Calculated properties

When Pb1 Sn3 Te4 [No. 221] is calculated with B3LYP, the calculated widest gap in the density of states around E_F is 0.843 eV and the calculated HOMO-LUMO gap is 0.843 eV. When silicon on the arsenic site in Al1 As1 In2 P2 [No. 156] (on 1 of 4 sublattice sites) is calculated with r²SCAN (remark: doubtful: the moment doesn't fit the electron count, so bands are partly filled on this k-mesh), the calculated widest gap in the density of states around E_F is 0.800 eV and the calculated HOMO-LUMO gap is 0.000 eV. When Ag1 Cl2 Na1 [No. 156] is calculated with vdW-DF-C09, the calculated widest gap in the density of states around E_F is 2.092 eV and the calculated HOMO-LUMO gap is 2.092 eV. We ran HSE06@PBE on a neutral Se vacancy (site 2 of 2) in Zn2SSe [R3m] (32-atom cell) and found that its calculated widest gap in the density of states around E_F is 2.104 eV and its calculated HOMO-LUMO gap is 2.104 eV. We ran optB86b-vdW on the neutral sulfur self-interstitial in ordered PbS0.5Se0.5 [No. 166] (28-atom supercell) and found that its calculated widest gap in the density of states around E_F is 0.371 eV and its calculated HOMO-LUMO gap is 0.371 eV. When undoped PbS0.5Se0.5 (alloy, Fm-3m) is measured, the band gap is 0.33 eV (300 K). When platinum on the gold site in P-AuBr (x_Pt = 25%) is calculated with rev-vdW-DF2, the calculated widest gap in the density of states around E_F is 0.217 eV and the calculated HOMO-LUMO gap is 0.000 eV. We ran HSE on a neutral germanium antisite on the tin site in Ge2 Se1 Sn1 Te2 [No. 8] (24-atom supercell) and found that its calculated widest gap in the density of states around E_F is 0.764 eV and its calculated HOMO-LUMO gap is 0.764 eV. We ran r²SCAN on InGaPAs [Cm] and found that its calculated widest gap in the density of states around E_F is 0.726 eV and its calculated HOMO-LUMO gap is 0.726 eV. When a neutral tantalum antisite on the molybdenum site (site 2 of 2) in Mo2 Re1 S8 Ta1 [No. 25] (24-atom supercell) is calculated with LDA, the calculated widest gap in the density of states around E_F is 0.362 eV and the calculated HOMO-LUMO gap is 0.000 eV. When a neutral magnesium-site vacancy (site 3 of 4) in ordered Mg0.5Zn0.5O [No. 8] (32-atom supercell) is calculated with r²SCAN, the calculated widest gap in the density of states around E_F is 1.976 eV and the calculated HOMO-LUMO gap is 0.042 eV. As measured, Mg0.5Zn0.5O (alloy) has a band gap of 4.5 eV (film). When a neutral In interstitial in InGa4AlP6 [P1] (24-atom cell) is calculated with r²SCAN, the calculated widest gap in the density of states around E_F is 1.071 eV and the calculated HOMO-LUMO gap is 0.000 eV. When a neutral nitrogen-site vacancy (next to 1 Al and 2 Ta) in Al1 N2 O1 Ta1 [No. 9] (40-atom supercell) is calculated with HSE, the calculated widest gap in the density of states around E_F is 1.746 eV, the calculated HOMO-LUMO gap is 1.044 eV, the total magnetization of the cell is 1 μB and the maximum local spin moment is 0.092 μB.